First-principles data

LDA (VWN) predicts that GaInSSe (space group No. 186) (shear strain of +2.25% between the [1-100] and [0001] directions) has a calculated min. direct gap of 0.617 eV.

optB86b-vdW predicts that InGa2Al2As5 (space group R3m) has a calculated min. direct gap of 0.345 eV.

rVV10 gives ZnFr4P2 (space group No. 166) (remark: doubtful: the gap is so narrow that the bands may be crossed or inverted) a calculated min. direct gap of 0.447 eV.

HSE gives Cs2P2SO5 (space group No. 44) ((001) plane strained biaxially by +1%) a calculated min. direct gap of 5.563 eV.

r²SCAN predicts that InYN2 (space group No. 122) has a calculated min. direct gap of 1.918 eV.

HSEsol gives ordered ZnS0.6Te0.4 (space group No. 44) a calculated min. direct gap of 1.647 eV.

In the lab, unstrained V2O5 (Pmmn) shows a smallest direct gap of 2.3 eV (powder, diffuse reflectance). rVV10 gives vanadium pentoxide (space group No. 2) (uniaxial ε_[100] = +2%, ε⊥ = 0) a calculated min. direct gap of 1.897 eV.

HLE16 gives Pb2MgS2Se (space group No. 139) (at 8 gigapascals) a calculated min. direct gap of 1.930 eV.

HSE predicts that ordered Ge0.25Si0.75 (space group No. 115) (+0.8% [100] uniaxial strain) has a calculated min. direct gap of 1.131 eV.

r²SCAN predicts that KRbCs2F4 (space group No. 10) has a calculated min. direct gap of 6.351 eV.

GW (G₀W₀@r2SCAN) gives silver selenate (space group No. 70) (with the lattice vectors of Ag2SO4) a calculated min. direct gap of 2.315 eV.

r²SCAN gives AuCs5Br4 (space group No. 139) a calculated min. direct gap of 3.095 eV.